We ran r²SCAN+SOC on Ag3TaS3Se in R3m, no. 160 and found that its computed bandgap energy is 1.98 eV.
When ScInN2 in I41/amd (+1.5% biaxial strain in the (001) plane) is calculated with MN15, the computed bandgap energy is 4.11 eV.
We ran HISS on HgPb3S2Se2 in Pmm2, no. 25 (remark: doubtful) and found that its computed bandgap energy is 0.27 eV.
We ran OFR2 on TiPdAl in P63/mmc, no. 194 ((0001)-plane biaxial strain: +1%) and found that its computed bandgap energy is 0.00 eV.
When Na2SiSeO6 in R3, no. 146 is calculated with HSE06, the computed bandgap energy is 4.91 eV.
We ran HSE06 on BaLaSn2O6 in Fm-3m and found that its computed bandgap energy is 0.00 eV.
In the lab, WO3 (phase not stated) shows a band gap of 2.6 eV (direct). We ran HSE06 on WO3 in P21/c, no. 14 (remark: doubtful) and found that its computed bandgap energy is 3.00 eV.
We ran r²SCAN+D3(BJ)+SOC on ordered In0.2Sc0.2Al0.6N in R3m, no. 160 (+2.4% uniaxial deformation along [0001]) and found that its computed bandgap energy is 1.73 eV.
We ran GW (G0W0@HSE06) on Mg3SnS2Te2 in P3m1, no. 156 (at p = 6 GPa) and found that its computed bandgap energy is 1.55 eV.
We ran PBEsol on Nb3Mn2Fe in P4/mmm and found that its computed bandgap energy is 0.00 eV.
When ReMoS3Te in P3m1, no. 156 (at p = 3 GPa) is calculated with rVV10, the computed bandgap energy is 0.00 eV.
We ran HSE06 on MgIrCuAl in F-43m, no. 216 and found that its computed bandgap energy is 0.00 eV.
In the lab, MgSnO3 (phase not stated) shows an optical gap of 3.38 eV (film, direct allowed, spray-deposited from 1:1 Mg:Sn solution, annealed at 500 C, Tauc plot). When MgSnO3 in C2/m, no. 12 is calculated with HISS, the computed bandgap energy is 4.98 eV.
Measurements on Zn2SbN3 (alloy, P63mc) find a band gap of 1.55 eV (film, 4.25 K, near-band-edge photoluminescence). When Zn2SbN3 in Cmc21, no. 36 (lattice fixed to that of Zn2PN3) is calculated with HSE06, the computed bandgap energy is 2.23 eV.
As measured, Lu2O3 (cubic, Ia-3) has a band gap of 5.8 eV. When A-type Lu2O3 is calculated with DD-PBE0, the computed bandgap energy is 6.22 eV.
When Zr3S4Se2 in Cm, no. 8 is calculated with vdW-DF-cx, the computed bandgap energy is 0.68 eV.
We ran HSE06 on In5AlAs6 in P3m1 (-0.75% uniaxial strain along [1-100]) and found that its computed bandgap energy is 0.67 eV.
Measurements on Ga2AlN3 (alloy, P63mc) find a band gap of 4.09 eV (film, photoluminescence peak). We ran r2SCAN on Ga2AlN3 in P3m1 (-1.5% uniaxial strain along [0001]) and found that its computed bandgap energy is 2.89 eV.
When In2Ga2TiN5 in R3m, no. 160 (lattice fixed to that of In2Ga2AlN5) is calculated with HSE06, the computed bandgap energy is 0.00 eV.
When Mg3In2O6 in R3m, no. 160 is calculated with HSE06, the computed bandgap energy is 2.86 eV.
We ran HSE06 on BaSnAs in P21/m, no. 11 and found that its computed bandgap energy is 0.00 eV.
When Y2CrN in R-3m, no. 166 is calculated with PBEsol+DMFT, the computed bandgap energy is 0.00 eV.
When SrBaMgPAs in Cmc21, no. 36 is calculated with HSE06, the computed bandgap energy is 1.63 eV.
When CuInSb in P3m1, no. 156 is calculated with HSE06, the computed bandgap energy is 0.00 eV.
When cubic double perovskite Sr2AlNbO6 ((110)-plane biaxial strain: +0.5%) is calculated with HLE17, the computed bandgap energy is 3.15 eV.
We ran DD-r²SCANH on Sn2PtS3Se3 in Cm, no. 8 ((001) biaxial strain, ε_∥ = +2%, ε_⊥ = 0) and found that its computed bandgap energy is 1.68 eV.
When MgCdZnS3 in R3m, no. 160 (-2% uniaxial deformation along [11-20]) is calculated with HSE06, the computed bandgap energy is 2.82 eV.
We ran HSE06 on In3GaAs3Sb in Cm and found that its computed bandgap energy is 0.00 eV.
We ran WC on ordered KLiSe0.5Te0.5 in P4mm, no. 99 and found that its computed bandgap energy is 2.40 eV.
We ran mBEEF on BaMg2N2 in P-3m1, no. 164 and found that its computed bandgap energy is 1.49 eV.
When SnSi5C6 in P-4m2, no. 115 is calculated with HSE06, the computed bandgap energy is 1.93 eV.
When Co3Pt3Ni2 in Fmmm is calculated with N12, the computed bandgap energy is 0.00 eV.